At the PET-OMAD-S (machine-learned potential) level, Li3NbTe4 (P-43m) shows an atomic volume of 34.1 A^3/atom.
At the HSE06@PBE level, a neutral hafnium antisite on the zirconium site (Hf_Zr) (site 1 of 2) in orthorhombic ordered Hf0.25Zr0.75O2 (Pmm2) (24-atom supercell) shows a computed largest energy gap near the Fermi level of 6.216 eV and a computed ε(lowest unoccupied) − ε(highest occupied) of 6.216 eV.
At the GGA-PBEsol level, LiMgN (P42/mmc) shows an atomic volume of 10.3 A^3/atom.
According to DFT-LDA, a neutral oxygen vacancy (V_O) (site 1 of 6) in monoclinic ZnBe5O6 (Cm) (36-atom supercell) has an average outward movement of the atoms coordinating the defect site of -0.001 Å and a largest atomic shift in the host crystal of 0.041 Å.
According to r2SCAN meta-GGA, the (11-20) surface of AgRu (P-6m2) (5.4 Å film) has a DOS within ~0.2 eV of EF of 1.128 states/eV per atom.
At the r2SCAN meta-GGA level, rhombohedral Zn3CdMg2O6 (R3) shows a bulk modulus of 131 GPa.
At the GGA-PBE level, the neutral hydrogen interstitial (H_i) in γ-MoC (36 atoms per supercell, pure elements as reference) shows a formation energy of 0.62 eV.
According to GGA-PBEsol, a sheet of NbS2 has a work function Φ of 6.13 eV.
At the GGA-PBEsol level, a (010) slab of orthorhombic Al4TaTi (Amm2) (film thickness 3.9 Å) shows a DOS within ~0.2 eV of EF of 0.714 states/eV per atom.
At the SevenNet-l3i5 (machine-learned potential) level, DyLaCdZn (F-43m) shows a shear modulus (VRH average) of 17.64 GPa, a Young's modulus (Voigt–Reuss–Hill average) of 47.54 GPa, a second-order elastic constant C11 of 67.23 GPa, a second-order elastic constant C12 of 44.17 GPa, a second-order elastic constant C44 of 23.46 GPa and a Hill-averaged Poisson ratio of 0.347.
According to RPBE, Cd substituting for Zn in ZnAl3C3 (R3m) (25% Cd) (remark: doubtful) has a DOS within ~0.4 eV of EF of 0.396 states/eV per atom.
At the revTPSS level, a (110) slab of AlAs (film thickness 22.3 Å) shows a computed energy band gap of 1.01 eV. When bulk AlAs (F-43m) is measured, the band gap is 2.23 eV (4 K).